Within optB86b-vdW+U, Li2MnN2 (P-3m1) (-0.75% uniaxial strain along [1-100]) is found to have a magnetic moment per atom of 0.60 μB/atom.
Within Tersoff (force field), ordered Ge0.875Si0.125 (P3m1, #156) (ε = -2.25% along [11-20], all other strain components zero) is found to have a strain energy Es of 5.717 meV atom⁻¹ and a tension-positive uniaxial stress of -3.691 GPa.
Within PET-MAD-S 1.6 (machine-learned potential), AsBInSb (Pmm2, #25) ((001) biaxial strain, ε = -1%) (remark: doubtful: it relaxed to a cell whose proportions differ from the given one's by over 8%) is found to have a volume per atom of 22.3 Å³ per atom.
Within PET-OMat-S (machine-learned potential), Pb2S6ScTa (C2/m, #12) (+1% uniaxial strain parallel to [100]) is found to have a strain energy Es of 0.515 meV atom⁻¹ and a tension-positive uniaxial stress of 0.716 GPa.
Within PBE+SOC, CoPW (Pnma, #62) (at 6 GPa) is found to have a density of electronic states g(E) within roughly 0.4 eV on either side of the Fermi level of 0.625 states/eV per atom.
rock-salt OZn (Fm-3m, #225) (+2% uniaxial strain parallel to [110]) was studied in DFT (PBEsol), where its lowest optical-branch frequency at the BZ center (negative for an imaginary mode) equals 202.0 1/cm.
Within PET-MAD-S 1.6 (machine-learned potential), AsGa6Sb5 (Cm, #8) (remark: without LO-TO splitting) is found to have a highest Γ-point phonon frequency of 238 1/cm.
Within DFT (LDA), cubic perovskite HfO3Sr (remark: doubtful) is found to have a directional harmonic mean hole mass ⟨1/mh*⟩⁻¹ of 1.186 m0.
O4TiW (P2/c, #13) was studied in DFT (LDA) (remark: doubtful: it includes the strain energy of another functional's geometry), where its heat of formation equals -2.78 eV/atom.
Within DFT (PBE), CSiTaV (R3m, #160) (at 5 GPa) is found to have a volume per atom of 12.6 Å³ per atom.
F6MgPb (P4/mmm, #123) was studied in revTPSS, where its density of electronic states g(E) within roughly 0.2 eV on either side of the Fermi level equals 0.327 states/eV per atom.
tetragonal perovskite KNbO3 (+1% uniaxial strain parallel to [100]) was studied in DFT (PBE), where its theoretical band gap equals 1.54 eV.
Within DFT (r2SCAN), Bi2FeO6Ru (C2/m, #12) is found to have a volume per atom of 12.7 Å³ per atom.
Within hybrid DFT (HSE06), pyrochlore Mn2O7Y2 (ferromagnetic order) is found to have a theoretical band gap of 2.68 eV.
Within MS2, InAuO (P4/mmm) is found to have a theoretical band gap of 0.00 eV.
Sc2SeTe2 (I-4m2, #119) was studied in DFT (r2SCAN), where its theoretical band gap equals 0.00 eV.
Within DFT (PBE), ZrGe3O8 (P2/m) is found to have a lowest optical-branch frequency at the BZ center (negative for an imaginary mode) of 125.0 1/cm.
Within MACE-MPA-0 (machine-learned potential), GeHfN2 (P4/mmm, #123) (remark: without LO-TO splitting) is found to have a highest Γ-point phonon frequency of 296 1/cm.
Within PET-OMAD-S (machine-learned potential), Mo2NbCN2 (P3m1) is found to have a Voigt–Reuss–Hill shear modulus of 168.2 GPa, a Young's modulus (Voigt–Reuss–Hill average) of 428.6 GPa, a C11 of 518.4 GPa, a C12 of 193.2 GPa, a C13 of 198.5 GPa and a C33 of 648.3 GPa.
MgO2Sn (P2_1/m, #11) was studied in DFT (PBEsol), where its unit-cell edge length a equals 4.980 Å, its b equals 3.508 Å, its c-axis length equals 7.463 Å, its D_calc equals 4.577 g/cm3, its mean nearest-neighbour distance equals 2.036 Å and its lattice parameter β (conventional cell) equals 103.1 degrees.
Within DFT (PBEsol), AuLiN2Pb (P-4m2, #115) (using the LiAgPbN2 cell parameters) is found to have a mean nearest-neighbour distance of 2.270 Å and a mean Au-site bond distance (CN = 6) of 2.390 Å.
AlB3N4 (Imm2, #44) was studied in revPBE+D3(BJ) (remark: doubtful), where its directional harmonic mean hole mass ⟨1/mh*⟩⁻¹ equals 1.135 m0.
ordered Ge0.125Si0.875C (P3m1, #156) was studied in rVV10, where its volume per atom equals 10.8 Å³ per atom.
Within DFT (r2SCAN), Al2Ga2O8Sn (C2/m, #12) ((100) biaxial strain, ε = -1%) is found to have a maximum first-shell bond length around gallium of 2.068 Å and a strain along the (100) plane normal of 1.127 %.
CNTh (C2/m, #12) ((100) biaxial strain, ε = +1%) was studied in SevenNet-l3i5 (machine-learned potential), where its strain energy Es equals 1.392 meV atom⁻¹ and its mean in-plane stress (negative in compression) equals 1.321 GPa.
MgPb4SnTe6 (P-3m1, #164) (using the Pb4CdSnTe6 cell parameters) was studied in DFT (PBE), where its bulk modulus B equals 38 GPa.
PtTe2 (P-3m1) was studied in rev-vdW-DF2, where its volume per atom equals 25.1 Å³ per atom. When PtTe2 (P-3m1) is measured, the volume is 24.43 Å³/atom (diffraction).
Within HSE06@PBE, PbGeC2 (P-4m2) (-1% uniaxial strain along [110]) is found to have a theoretical smallest direct gap of 1.122 eV.
Within GW (G0W0@PBE), CsCl-type BrLi is found to have a theoretical band gap of 4.91 eV. Experiment gives BrLi (rock salt, Fm-3m) a band gap of 7.6 eV (mostly low-temperature values).
Within DFT (PBEsol), ordered Mg0.5Zn0.5O (P3m1, #156) (25% unlike-species pairs, P3m1 ordering) is found to have a volume per atom of 11.9 Å³ per atom.
Within TPSS, L10 IrV (P4/mmm) is found to have a density of electronic states g(E) within roughly 0.4 eV on either side of the Fermi level of 1.026 states/eV per atom.
Within GW (G0W0@PBE), AlAsGaSb (R3m, #160) ((10-10) biaxial strain, ε = +2%) is found to have a theoretical smallest direct gap of 0.833 eV.